First-principles data

crystal  space group  functional  lattice parameter along the a axis [angstrom]  c-axis length [angstrom]  calculated density [g/cm3]  nearest-neighbor distance averaged over all atoms [angstrom]  distance from bismuth to the closest atom in its first coordination shell [angstrom]  distance from Bi to its farthest first-shell neighbor [angstrom]  observed
Bi₂O₂Se  #139  GGA-PBEsol  3.874  12.15  9.635  2.504  2.315  2.315  a = 3.886, c = 12.207 Å (high-resolution X-ray diffraction)